Simulation summary

[r²SCAN+D3(BJ)] WMoS2Se2 (space group Pm, monoclinic), free-standing 2D crystal, N = 2 layers (remark: doubtful): VBM depth below vacuum = 5.94 eV
[LDA] HfO2 (space group P-3m1, trigonal), free-standing 2D crystal, N = 2 layers: VBM depth below vacuum = 8.19 eV
[HSE06] ordered AlP0.5As0.5(11-20) (space group R3m, rhombohedral), d_slab = 7.9 Å: VBM depth below vacuum = 6.02 eV
[HSE06@PBE] ordered In0.5Ga0.5Se (space group P6_3mc, hexagonal), free-standing 2D crystal, thickness 1 layer (remark: doubtful): VBM depth below vacuum = 6.49 eV
[GGA-PBE] RbAu(1 1 0) (space group Pm-3m, cubic), d_slab = 8.9 Å: VBM depth below vacuum = 3.74 eV
[rev-vdW-DF2] Cd2As2O7, slab model of the (110) surface, about 11 Å thick, with selenium in place of the outermost oxygen: VBM depth below vacuum = 6.47 eV
[GGA-PBEsol] Si2N2O (space group Cmc21), (010) surface, 8.3 Å film: VBM depth below vacuum = 6.58 eV
[PBE+D3(BJ)] GaSe (space group P-6m2), sheet, 4 layers: VBM depth below vacuum = 5.17 eV; vs observed: GaSe (P-6m2): ionisation energy = 5.4 eV (ultraviolet photoemission in ultrahigh vacuum)